{"compound": "cubic K3Sb", "space_group": "Fm-3m", "system": "at 2 GPa", "method": "PBE+D3", "volume [Å³/atom]": 34, "experiment": "K3Sb (Fm-3m) at ambient pressure: volume = 38.29 Å³/atom (diffraction)"}
{"compound": "antifluorite magnesium stannide", "system": "under an applied pressure of 8 GPa", "method": "DFT-r2SCAN", "volume [Å³/atom]": 22, "experiment": "Mg2Sn (Fm-3m) at ambient pressure: volume = 25.80 Å³/atom (diffraction)"}
{"compound": "Ga2InPAs2", "space_group": "P3m1, trigonal", "method": "PET-OMat-S (machine-learned potential)", "volume [Å³/atom]": 25}
{"compound": "LiAgSb2Cl12", "space_group": "R-3m, rhombohedral", "system": "under an applied pressure of 5 GPa", "method": "PET-MAD-S 1.6 (machine-learned potential)", "volume [Å³/atom]": 28}
{"compound": "AlSc3N4", "space_group": "P4/mmm, tetragonal", "system": "+2.4% uniaxial strain parallel to [110]", "method": "BLYP", "volume [Å³/atom]": 11}
{"compound": "Al4CuRh", "space_group": "Cmmm, orthorhombic", "method": "vdW-DF-C09", "volume [Å³/atom]": 17}
{"compound": "Sn3Se2Te", "space_group": "P-3m1, trigonal", "system": "+0.75% (0001) biaxial strain", "method": "SevenNet-0 (machine-learned potential)", "volume [Å³/atom]": 30}
{"compound": "Ni4CoSi10", "space_group": "I4/m, tetragonal", "system": "under an applied pressure of 10 GPa", "method": "SevenNet-l3i5 (machine-learned potential)", "volume [Å³/atom]": 13}
{"compound": "GaInO3", "space_group": "Cm, monoclinic", "system": "+1% uniaxial strain parallel to [001]", "method": "DFT (LDA)", "volume [Å³/atom]": 12, "experiment": "unstrained GaInO3 (P63/mmc): volume = 11.42 Å³/atom (diffraction)"}
{"compound": "HfSiN2O", "space_group": "Cm, monoclinic", "method": "MACE-MPA-0 (machine-learned potential)", "volume [Å³/atom]": 14}
{"compound": "tetragonal germanium disulfide", "space_group": "I-42d, tetragonal", "method": "DFT-PBE", "volume [Å³/atom]": 26, "experiment": "volume = 22.88 Å³/atom (diffraction)"}
{"compound": "NbYN2S", "space_group": "P-6m2, hexagonal", "system": "+0.5% uniaxial strain parallel to [0001]", "method": "MACE-MPA-0 (machine-learned potential)", "volume [Å³/atom]": 15}
{"compound": "In2PN", "space_group": "P-4m2, tetragonal", "method": "SevenNet-l3i5 (machine-learned potential)", "volume [Å³/atom]": 20}
{"compound": "rock-salt InN", "space_group": "Fm-3m", "system": "+1.6% uniaxial strain along [001]", "method": "DFT-PBEsol", "volume [Å³/atom]": 13, "experiment": "unstrained InN (P63mc): volume = 15.39 Å³/atom (diffraction)"}
{"compound": "Ti (titanium)", "space_group": "Fm-3m, cubic", "method": "DFT-r2SCAN", "volume [Å³/atom]": 17, "experiment": "Ti (P63/mmc): volume = 17.66 Å³/atom (diffraction)"}
{"compound": "InAlGa2Y2N6", "space_group": "P1, triclinic", "system": "71% unlike-species pairs, P1 ordering", "method": "DFT-PBE", "volume [Å³/atom]": 14}
{"compound": "Pb4S2SeTe", "space_group": "Pm, monoclinic", "method": "DFT (LDA)", "volume [Å³/atom]": 27}
{"compound": "NiLaO3", "space_group": "Pm-3m, cubic", "method": "DFT-PBEsol", "volume [Å³/atom]": 11, "experiment": "NiLaO3 (R-3c): volume = 11.25 Å³/atom (diffraction)"}
{"compound": "hcp copper", "space_group": "P63/mmc, hexagonal", "system": "+0.8% (0001) biaxial strain", "method": "MEAM (force field)", "volume [Å³/atom]": 12, "experiment": "unstrained Cu (Fm-3m): volume = 11.81 Å³/atom (diffraction)"}
{"compound": "Ba2ZrTiO6", "space_group": "Pmm2", "method": "rigid-ion Morse (force field)", "remark": "doubtful", "volume [Å³/atom]": 14}
{"compound": "SnPbSSe", "space_group": "R3m, rhombohedral", "method": "optB88-vdW", "volume [Å³/atom]": 29}
{"compound": "InBN2", "space_group": "P3m1", "method": "SCAN", "volume [Å³/atom]": 10}
{"compound": "GeSi11", "space_group": "C2", "method": "DFT (LDA)", "volume [Å³/atom]": 20}
{"compound": "rock-salt lead telluride", "space_group": "Fm-3m, cubic", "system": "+2.4% uniaxial strain parallel to [001]", "method": "DFT-PBE", "volume [Å³/atom]": 36, "experiment": "unstrained PbTe (Fm-3m): volume = 29.18 Å³/atom (diffraction)"}
{"compound": "Y4S5O", "space_group": "Cm", "method": "MACE-MPA-0+D3(BJ) (machine-learned potential)", "volume [Å³/atom]": 22}
{"compound": "Co2Fe5", "space_group": "Fmmm, orthorhombic", "system": "+2.4% (001) biaxial strain", "method": "DFT-PBE", "volume [Å³/atom]": 12}
{"compound": "AlGa2InP4", "space_group": "Amm2, orthorhombic", "method": "MACE-MPA-0 (machine-learned potential)", "volume [Å³/atom]": 22}
{"compound": "Mn3NiCu2Al6", "space_group": "P2/m", "system": "at 3 GPa", "method": "DFT-PBE", "volume [Å³/atom]": 13}
{"compound": "wolframite-type scandium tantalate", "system": "-3% (001) biaxial strain", "method": "BLYP", "volume [Å³/atom]": 12}
{"compound": "Al2PAs", "space_group": "R3m, rhombohedral", "system": "-1.2% (11-20) biaxial strain", "method": "PET-OMAD-S+D3(BJ) (machine-learned potential)", "volume [Å³/atom]": 21}
{"compound": "In2PAs", "space_group": "R3m", "method": "MACE-MPA-0 (machine-learned potential)", "volume [Å³/atom]": 28}
{"compound": "Au2PdPt", "space_group": "P2/m, monoclinic", "method": "DFT-PBE", "volume [Å³/atom]": 17}